| compound | symmetry | system | functional | remark | result | lab value |
|---|---|---|---|---|---|---|
| Hf3Cu | P4/mmm | on the lattice of Hf3Pd | DFT (r2SCAN) | - | phonon-limited resistivity at 300 K 61 μΩ cm | - |
| Mg$_{3}$O$_{8}$Ti$_{2}$Zn | R$\bar{3}$m, #166 | - | DFT (PBEsol) | without LO-TO splitting | highest zone-center phonon frequency 761 cm-1 | - |
| Au$_{2}$KRbSe$_{2}$ | P$\bar{3}$m1, #164 | - | PET-OMat-S+D3(BJ) (machine-learned potential) | - | shear modulus (Hill average) 19.85 GPa; Young's modulus (Hill average) 50.81 GPa; elastic constant C11 100.3 GPa; elastic constant C12 55.79 GPa; elastic constant C13 11.65 GPa; elastic constant C33 41.89 GPa | - |
| TaVCN | P63mc | - | DFT (PBEsol) | - | lowest optical phonon at the zone centre (negative if imaginary) 86.38 cm⁻¹; resistivity from phonons at 300 K (in the basal plane) 31.23 μΩ cm; resistivity from phonons at 300 K (along c) 48.18 μΩ cm; electron-phonon coupling constant λ 0.683; electrons' mean free path at 300 K 3.054 nm | - |
| AgAsF4 | P4/mmm | - | SevenNet-l3i5 (machine-learned potential) | - | lowest optical phonon at the zone centre (negative if imaginary) -292.3 cm⁻¹ | - |
| IrLaPt | Imma, #74 | - | DFT (PBEsol) | - | phonon-limited resistivity at 300 K 40 μΩ cm | - |
| AlNbO$_{4}$ (aluminum niobate) | Pnc2, #30 | +2.4% [100] uniaxial strain | DFT (PBEsol) | - | volume 10 Å³/atom | - |
| HfSiO$_{4}$ (hafnium silicate) | I4$_{1}$/amd, #141 | - | DFT (LDA) | - | volume 10 Å³/atom | volume = 10.73 Å³/atom (diffraction) |